compound; symmetry; system; theory; remark; result; measured
fluorite-type NiSi2; -; +1.5% biaxial strain parallel to (001), zero out-of-plane strain; GFN1-xTB (tight binding); -; "energy relative to the unstrained cell 3.891 meV/atom; mean in-plane stress, positive in tension 2.643 GPa"; -
AsNS2F6; C2/m; at 4 GPa; HSE06+D3; -; theoretical smallest direct gap 3.205 eV; -
C5H4N2O3Te2; P-1, No. 2; -; HSE06+D3; -; "density 2.889 g/cm³; mean distance to the nearest neighbour 1.271 Å; lattice constant a 6.374 Å; lattice constant b 8.160 Å; lattice constant c 10.11 Å; mean distance from the Te site to its 2 nearest neighbours 2.112 Å"; -
GaMn3; Pm-3m, No. 221; -; revTPSS; -; net moment 1.33 μB per atom; GaMn3 (D0_22, I4/mmm): saturation moment per atom 0.1 μB
c-Zr3N4; I-43d, No. 220; -; HSE06 hybrid DFT; -; theoretical smallest direct gap 1.580 eV; "band gap 1.6 eV (cubic Th3P4 type, direct; spectroscopy combined with theory, soft X-ray spectroscopy)"
AlRbSe2O8; P-3m1, No. 164; pressure: 4 GPa; HSE06 hybrid DFT; -; theoretical band gap 5.24 eV; -
Mo2PbSrO8; I-4, No. 82; [001] axis strained uniaxially by +0.8%; HSE06 hybrid DFT; -; "lattice constant a 5.438 Å; lattice constant c 12.20 Å; density 5.659 g/cm³; mean distance to the nearest neighbour 1.908 Å; shortest distance from Pb to its first shell of neighbours 2.639 Å; longest distance from Pb to its first shell of neighbours 2.652 Å"; -
NiCo; Pm-3m, No. 221; -; GGA-PBEsol; -; "density of states within about 0.2 eV of the Fermi level 1.794 states/eV per atom; mean Fermi velocity 2.211 10⁵ m/s; spin polarisation near the Fermi level -79.25 %; largest spin moment on one atom 1.694 μB"; NiCo (alloy, Fm-3m): ordered moment 1.8 μB (for Co, neutron diffuse scattering)
GaAlNp; P6/mmm, No. 191; ε_biax = +1.2% in the (0001) plane; GGA-PBEsol; -; volume 18.2 Å³ per atom; -
Nb2PdS6; C2/m, No. 12; ε_biax = -1.2% in the (010) plane; r2SCAN meta-GGA; -; density of states within about 0.2 eV of the Fermi level 0.132 states/eV per atom; -
A15 SnTa3; -; -; r2SCAN meta-GGA; -; density of states within about 0.2 eV of the Fermi level 1.059 states/eV per atom; -
Sn2Hf3O10; R-3m, No. 166; -; r2SCAN meta-GGA; -; hole mass (harmonic mean over directions) 1.017 m_e; -
ScTiBr6; R-3, No. 148; -; r2SCAN meta-GGA; -; volume 28.0 Å³ per atom; -
VW3S7Te; P3m1, No. 156; in the ferromagnetic phase; TM; doubtful: it includes the strain energy of another functional's geometry; energy of formation -0.85 eV per atom; -
ZnMg3Cu4Pd; Fmm2, No. 42; -; r2SCAN meta-GGA; -; energy of formation -0.16 eV per atom; -
ZnCdCa2Se4; Pmm2, No. 25; -; r2SCAN meta-GGA; -; "density 3.934 g/cm³; mean distance to the nearest neighbour 2.618 Å"; -